| Formula | Symmetry | Theory | Result | measured |
|---|---|---|---|---|
| NF3 | P63mc | HSE06+D3 | calculated minimum direct energy gap 9.29 eV; volumetric mass density 1.75 g/cc; E_compound − E_competing phases -476 meV atom⁻¹ | - |
| LiNb3O8 | C2/c | HSE06 | calculated minimum direct energy gap 4.54 eV; bandgap calculated with spin–orbit coupling (SOC) 4.46 eV; volumetric mass density 5.00 g/cc; E_compound − E_competing phases -1 meV atom⁻¹ | LiNb3O8 (P21/c): band gap 3.89 eV (powder, optical absorption edge), band gap 3.71 eV (powder, diffuse reflectance) |
| MgGe₃Te₄ | Cm | HSE06 | calculated minimum direct energy gap 0.90 eV | - |
| BaHf₂SnS₆ | Pmn2₁ | HSEsol | calculated minimum direct energy gap 1.50 eV; bandgap calculated with spin–orbit coupling (SOC) 1.50 eV; volumetric mass density 5.86 g/cc; E_compound − E_competing phases 34 meV atom⁻¹ | - |